When Sr2NiPt3Si4 (P-4m2) is calculated with AM05, the computed VBM–CBM gap is 0.00 eV. We ran DFT-HSE06 on monoclinic Ag₂ZnSnSTe₃ (Cm) and found that its computed VBM–CBM gap is 0.44 eV. We ran DFT-r2SCAN on Sr4CoAg3 (R-3m) (remark: not the ground state) and found that its computed VBM–CBM gap is 0.00 eV. We ran r²SCAN+SOC on orthorhombic In₂TiN₃ (Cmmm) and found that its computed VBM–CBM gap is 0.00 eV. We ran AM05 on orthorhombic SrAu₂GeTe₄ (I222) and found that its computed VBM–CBM gap is 0.00 eV. When tetragonal CaWMnP₂ (I4̄m2) (uniaxial strain ∥ [100]: +2%) is calculated with PBEsol+SOC, the computed VBM–CBM gap is 0.00 eV. When cubic Pt₂Cu (Fd3̄m) is calculated with DFT-HSE06, the computed VBM–CBM gap is 0.00 eV. When hexagonal SrNiO₃ (P = 9 GPa) is calculated with rev-vdW-DF2, the computed VBM–CBM gap is 1.05 eV. We ran GW (G0W0 from HSE06) on MgAgAlSe3 (Cm) (-2% uniaxial strain along [010]) and found that its computed VBM–CBM gap is 2.38 eV. We ran DFT-PBEsol on HgZnSi2O6 (P3m1) and found that its computed VBM–CBM gap is 0.00 eV. We ran HSEsol on tetragonal SrCuMnGe₂ (I4̄m2) (uniaxial [001] strain of +3%, laterally clamped) and found that its computed VBM–CBM gap is 0.00 eV. We ran DD-RSH-CAM on tetragonal Cs₂CdGeO₄ (I4̄) and found that its computed VBM–CBM gap is 5.78 eV. When triclinic C₄H₅NO₄Se (P1̄) (uniaxial strain ∥ [010]: +1.6%) is calculated with DD-PBE0, the computed VBM–CBM gap is 5.61 eV. When Y2Co5Sb2 (P4/mmm) is calculated with DFT-HSE06, the computed VBM–CBM gap is 0.00 eV. When Sn2C (Fm-3m) is calculated with MN15-L, the computed VBM–CBM gap is 0.00 eV. When tetragonal Rb₃OsSe₄ (I4/mmm) is calculated with DFT-HSE06, the computed VBM–CBM gap is 0.00 eV. When tetragonal Ru₂Al₃ (I4/mmm) (P = 7.5 GPa) is calculated with DFT-r2SCAN, the computed VBM–CBM gap is 0.00 eV. When orthorhombic YTaN₂O (Pmc2₁) (P = 10 GPa) is calculated with DFT-HSE06, the computed VBM–CBM gap is 3.13 eV. Measurements on YTaN2O (alloy, Pnma) at ambient pressure find a band gap of 2.1 eV (diffuse reflectance). When Ag7Al3 (C2/m) is calculated with DFT-r2SCAN, the computed VBM–CBM gap is 0.00 eV. When rhombohedral Ba₂TlSbO₆ (R3̄) is calculated with AM05, the computed VBM–CBM gap is 0.63 eV. We ran DFT-HSE06 on brannerite-type ZnV₂O₆ (ε_biax = +3% in the (010) plane, all other strains zero) and found that its computed VBM–CBM gap is 3.77 eV. Experiment gives unstrained ZnV2O6 (C2/m) a band gap of 2.09 eV (powder, diffuse reflectance). We ran DD-RSH-CAM on rhombohedral KPbBr₃ (R3̄c) and found that its computed VBM–CBM gap is 3.88 eV. We ran DFT-HSE06 on tetragonal Hg₄SSeTe₂ (I4̄) (+1.6% isotropic strain within the (100) plane) and found that its computed VBM–CBM gap is 0.00 eV. We ran optB88-vdW on tetragonal WGe₂ (I4/mmm) and found that its computed VBM–CBM gap is 0.00 eV.